Calculated properties

At the GGA-PBE level, Ni substituting for Al (Ni$_{\mathrm{Al}}$) (site 2 of 3) in Al$_3$B$_2$GaP$_6$ in Cm, no. 8 (1-in-9 replacement) shows a net spin moment of the cell of 0.925 μB and a largest spin moment on one atom of 0.321 μB.

According to DFT-LDA, the (11$\bar{2}$0) surface plane of wurtzite beryllium selenide in P6$_3$mc, no. 186 (3.7 Å thick) has an electron affinity of 3.04 eV.

According to GGA-PBEsol, In substituting for Ge (In$_{\mathrm{Ge}}$) in GeO$_4$Si in I4$_1$md, no. 109 (1-in-6 replacement) has a substitution energy of 3.55 eV.

At the PET-OMat-S (machine-learned potential) level, CN$_2$Nb$_2$V in I4/mmm, no. 139 shows an elastic constant C44 of 89.51 GPa, a Poisson's ratio (Hill average) of 0.287, a longitudinal speed of sound in a polycrystal of 7.777 km/s, a transverse speed of sound in a polycrystal of 4.250 km/s and an elastic Debye temperature of 641.5 K.

At the GGA-PBE level, the (10$\bar{1}$0) surface plane of w-boron nitride in P6$_3$mc, no. 186 (8.8 Å thick) shows an ionization energy of 6.35 eV.

According to r²SCAN, CdPd$_{15}$Si$_8$ in Cm, no. 8 has a lattice constant a of 12.80 Å, a lattice constant b of 7.372 Å and a lattice constant c of 9.763 Å.

According to PBE+D3, the (001) surface plane of distrontium copper trioxide in Immm, no. 71 (12.7 Å thick) has a calculated band gap of 0.00 eV. Experiment gives bulk Sr2CuO3 (single-chain cuprate, Immm) a band gap of 1.5 eV.

At the GGA-PBEsol level, the (11$\bar{2}$0) surface plane of HfN$_2$Ta in P$\bar{6}$m2, no. 187 (9.0 Å thick) shows a surface energy of 2.72 J/m².

According to r²SCAN+rVV10, CoNi$_3$Si$_4$Zr$_2$ in C222, no. 21 has a calculated band gap of 0.00 eV.

At the GGA-PBE level, Ba$_2$O$_6$RuTi in P4/mmm, no. 123 shows a volume of 13.1 Å³ per atom.

At the GLLB-SC level, an isolated sheet of S$_3$SeW$_2$ in P2/m, no. 10 (N = 2 layers) shows a hole mass (harmonic mean over directions) of 1.092 m_e.

According to DFT-LDA, the (001) surface of ScGaO3 in Pnma (10.0 Å film) has a calculated band gap of 2.78 eV.

According to r²SCAN+SOC, the (11-20) surface of Li4Ag2PbBi in R3m (11.8 Å film) (remark: doubtful: it includes the strain energy of another functional's geometry) has a surface energy of 0.57 J/m².

At the MACE-MPA-0 (machine-learned potential) level, the (100) surface of Ga2AlSb3 in Imm2 (6.6 Å film) shows a surface energy of 0.45 J/m².

According to r²SCAN+D3(BJ), a neutral Hf vacancy (next to 3 Se and 3 Te) in HfTaSe3Te in Pm (24-atom cell, from the pure elements) has a formation energy of 3.93 eV.

At the r²SCAN level, the (100) surface plane of GePd$_2$Si in Pmn2$_1$, no. 31 (5.2 Å thick) shows a work function of 4.58 eV.